| compound | symmetry | system | functional | remark | result | experimental value |
|---|---|---|---|---|---|---|
| Al2InN3 | Cmc21 | - | DFT-PBE | - | calculated Eg 2.17 eV | - |
| Sb2SeTe2 | R3m | two-dimensional crystal, N = 2 layers | DFT-r2SCAN | - | calculated minimum direct band gap 0.504 eV | bulk Sb2SeTe2 (R-3m): band gap = 0.34 eV (296 K, optical transmission) |
| As2Ba2Mn3O2 | I-4m2 | Ge atom occupying an As lattice site, 1 in every 8 substituted | DFT-PBE | doubtful: it includes the strain energy of another functional's geometry | ΔE_sub 0.88 eV | - |
| IrPd2 | Cmmm | (010) surface, 17.4 Å film | DFT-PBEsol | - | DOS near EF (about ±0.2 eV) 1.563 states/eV per atom | - |
| Br6GdY | C2 | - | PBE+D3(BJ) | - | lattice constant a 7.114 Å; unit-cell edge length b 12.29 Å; unit-cell edge length c 6.789 Å; ρ_calc 4.332 g/cm3; mean nearest-neighbour distance 2.799 Å; lattice angle β of the conventional cell 110.4 deg | - |
| W2MoSi6 | C222 | - | MACE-MPA-0+D3(BJ) (machine-learned potential) | without LO-TO splitting | highest optical phonon frequency at Γ 453 cm^-1 | - |
| CoPt | R-3m | (11-20) surface, slab thickness = 9.3 Å | DFT-r2SCAN | doubtful: it includes the strain energy of another functional's geometry | surface energy γ 2.09 J m-2 | - |
| AlC2Fe6In | Fm-3m | - | DFT-PBEsol | doubtful | DOS near EF (about ±0.4 eV) 0.976 states/eV per atom; arithmetic mean of the Voigt and Reuss shear moduli 108.8 GPa; Hill Young's modulus EH 284.0 GPa; largest on-site spin moment 1.018 Bohr magnetons; ν (Hill average) 0.306; aggregate compressional wave velocity VP 7.050 km/s | - |
| Al3AsP2 | P3m1 | (11-20) surface, slab thickness = 3.9 Å | DFT-PBE | - | surface energy γ 0.65 J m-2 | - |
| Ba2O3Zn | C2/c | - | DFT-PBEsol | - | shortest nearest-neighbor distance 1.970 Å | - |
| Na2Si2Se5 | Cmcm | neutral Si vacancy (site 1 of 2), 36-atom cell, from the pure elements | DFT-PBEsol | - | defect formation energy 2.93 eV | - |
| MgZn5O6 | P3m1 | neutral Zn vacancy (site 3 of 5), 36-atom cell, from the pure elements | SevenNet-0+D3(BJ) (machine-learned potential) | - | defect formation energy 5.47 eV | - |